Computed values

| compound | symmetry | system | measured | method | remark | highest optical phonon frequency at Γ [1/cm] |
|---|---|---|---|---|---|---|
| TaAg3S3Te | R3m, No. 160 | - | - | PBEsol | without LO-TO splitting | 392 |
| ZnO2 | Pa-3 | +2% biaxial strain in the (001) plane | - | PET-OMat-S (machine-learned potential) | without LO-TO splitting | 838 |
| B4P3Sb | Amm2, No. 38 | +0.75% uniaxial strain along [001] | - | PBEsol | without LO-TO splitting | 785 |
| Cu4PdY | R3m, No. 160 | - | - | r2SCAN | without LO-TO splitting | 306 |
| ordered Mg0.5Cd0.25Zn0.25O | P-4m2, No. 115 | at 4 GPa | - | PBEsol | without LO-TO splitting | 627 |
| ordered Sn0.125Si0.875 | P-4m2, No. 115 | -1.2% biaxial strain in the (001) plane | - | r2SCAN | without LO-TO splitting | 503 |
| KHg2GaTe4 | I-42m | - | - | PBEsol | without LO-TO splitting | 214 |
| AuIrTi4 | P4/mmm, No. 123 | on the lattice of Ti4IrCu | - | PBEsol | without LO-TO splitting | 356 |
| Ba2LiSbO | P4/mmm, No. 123 | - | - | MACE-MPA-0 (machine-learned potential) | without LO-TO splitting | 244 |
| silver tantalate | C2/m, No. 12 | -0.8% biaxial strain in the (010) plane | - | r2SCAN | without LO-TO splitting | 932 |
| KGaS3 | Cmc21 | - | - | PBEsol | without LO-TO splitting | 448 |
| SnCuSr | P6_3/mmc, No. 194 | on the lattice of SrCuGe | - | PET-MAD-S 1.6 (machine-learned potential) | without LO-TO splitting | 265 |
| AlScYN3 | P3m1, No. 156 | - | - | LAK | without LO-TO splitting | 681 |
| ZnSc2SiO6 | R3, No. 146 | - | - | LDA+U | without LO-TO splitting | 718 |
| barium pyrovanadate | C2/m, No. 12 | - | - | PET-MAD-S 1.6+D3(BJ) (machine-learned potential) | without LO-TO splitting | 898 |
| AlZnBO4 | I-4, No. 82 | +1.6% biaxial strain in the (001) plane, other dimensions held | - | PBEsol | without LO-TO splitting | 911 |
| lithium oxide | Fm-3m, No. 225 | +4.5% shear strain between [001] and [110] | unstrained Li2O (antifluorite, Fm-3m): highest zone-centre phonon 520 cm⁻¹ (powder, Raman spectroscopy) | r2SCAN+D3(BJ) | without LO-TO splitting | 572 |
| Al2SiS | I-42d, No. 122 | -2% uniaxial strain along [100] | - | PBEsol | without LO-TO splitting | 470 |
| SnInCuTe3Se | P1, No. 1 | - | - | PBEsol | without LO-TO splitting | 201 |
| FrNa3I4 | Cmmm | - | - | r2SCAN | without LO-TO splitting | 148 |
| ZrSn | Cmcm | - | - | HSE06 | without LO-TO splitting | 216 |
| Ga3Mg2 | R-3m, No. 166 | - | - | HSE06 | without LO-TO splitting | 267 |
| alpha-Sr2VO4 | I4/mmm | +1.6% biaxial strain in the (100) plane | unstrained Sr2VO4 (I4/mmm): highest zone-centre phonon 605 cm⁻¹ (polycrystal, 280 K, Lorentz fit to infrared reflectivity) | PBEsol | without LO-TO splitting | 587 |
| Ir5TiP | P4/mmm, No. 123 | on the lattice of TiPt5P | - | r2SCAN | without LO-TO splitting | 292 |
| PtTa | P4/nmm, No. 129 | +3% biaxial strain in the (100) plane, other dimensions held | - | PET-OMat-S (machine-learned potential) | without LO-TO splitting | 169 |
| In3AlP3As | Amm2 | -1.2% biaxial strain in the (010) plane | - | PBEsol | without LO-TO splitting | 402 |
| ZnCoZrSc | P4mm, No. 99 | +4.5% shear strain between [001] and [100] | - | PET-OMat-S (machine-learned potential) | without LO-TO splitting | 234 |
| MgTaPt2 | Pmm2 | - | - | EAM (force field) | doubtful; without LO-TO splitting | 350 |
| NiTiSi4 | R-3m, No. 166 | - | - | PET-OMAD-S (machine-learned potential) | without LO-TO splitting | 410 |
| ordered VMo0.75W0.25 | Fmmm, No. 69 | - | - | r2SCAN | without LO-TO splitting | 307 |
| rhombohedral cesium germanium tribromide | - | - | highest zone-centre phonon 160 cm⁻¹ (powder, unpolarised Raman) | PBEsol | without LO-TO splitting | 95 |
| Zn2CaSi2 | I4/mmm, No. 139 | - | - | LDA | without LO-TO splitting | 471 |